DFT results

DFT-r2SCAN gives Ti3VC3N (Amm2) an atomic volume of 9.6 Å³ per atom.
DFT-HSE06 gives Na2AgInSe2 (P-6m2) an atomic volume of 24.2 Å³ per atom.
DFT-PBEsol predicts that LaPtSi3 (Fmm2) has an atomic volume of 18.0 Å³ per atom.
DFT-PBEsol gives TaNi2 (P6/mmm) an atomic volume of 12.7 Å³ per atom. In the lab, TaNi2 (I4/mmm) shows a volume of 13.11 Å³/atom (diffraction).
DFT-r2SCAN gives L12 PtNi3 (Pm-3m) an atomic volume of 11.9 Å³ per atom.
r2SCAN+D3(BJ) gives ordered Sc0.375In0.375Ga0.25N (P2/m) an atomic volume of 11.3 Å³ per atom.
r2SCAN+D4 gives BI3 (P63/m) (at 4 GPa) an atomic volume of 30.5 Å³ per atom. Experiment gives BI3 (P63/m) at ambient pressure a volume of 38.96 Å³/atom (diffraction).
DFT-r2SCAN gives Ti2ZnAl3 (R-3m) an atomic volume of 15.4 Å³ per atom.
DFT-PBEsol gives Al7NP3As3 (R3m) an atomic volume of 19.9 Å³ per atom.
HSE03 predicts that Pb2HfNbO6 (R3m) has an atomic volume of 13.8 Å³ per atom.
DFT-PBEsol gives ordered Mg0.2Cd0.8S (R3m) an atomic volume of 24.3 Å³ per atom.
DFT-r2SCAN predicts that Pb2HfOS3 (Immm) has an atomic volume of 22.2 Å³ per atom.